Computed values

* hexagonal MoRu3 (P6_3/mmc): r2SCAN electronic density of states near the Fermi level (within about 0.4 eV) 0.905 states/eV per atom
* Ge-IV: PBE electronic density of states near the Fermi level (within about 0.4 eV) 0.181 states/eV per atom
* trigonal TaSiC2 (P3m1), vanadium atom occupying a tantalum lattice site (site 2 of 2), 12.5% V: PBEsol electronic density of states near the Fermi level (within about 0.4 eV) 0.268 states/eV per atom
* trigonal Ta2NbC3 (P-3m1): PBE electronic density of states near the Fermi level (within about 0.4 eV) 0.321 states/eV per atom
* orthorhombic Hf3Zr2Sn (Pmm2), scandium atom occupying a zirconium lattice site (site 3 of 3), 1 in 8: PBEsol electronic density of states near the Fermi level (within about 0.4 eV) 0.935 states/eV per atom
* orthorhombic SnGeSc2In2Se8 (C222): PBEsol electronic density of states near the Fermi level (within about 0.4 eV) 0.240 states/eV per atom, mixing energy relative to GeScInSe4 and SnScInSe4 in the I-4m2 structure -1.842 meV/atom
* Li2Fe2PSb (P4mm): PBEsol (remark: doubtful: the average over energy may be far from the value at the Fermi level itself, and can even change the other way) electronic density of states near the Fermi level (within about 0.4 eV) 0.594 states/eV per atom
* hcp Co, under -1.2% of biaxial strain in the (0001) plane: SCAN electronic density of states near the Fermi level (within about 0.4 eV) 0.803 states/eV per atom, degree of spin polarisation around E_F -69.22 %, maximum atom-resolved spin moment 1.738 Bohr magnetons; vs expt.: unstrained Co (P63/mmc): ordered moment = 1.71 μB (powder, for Co)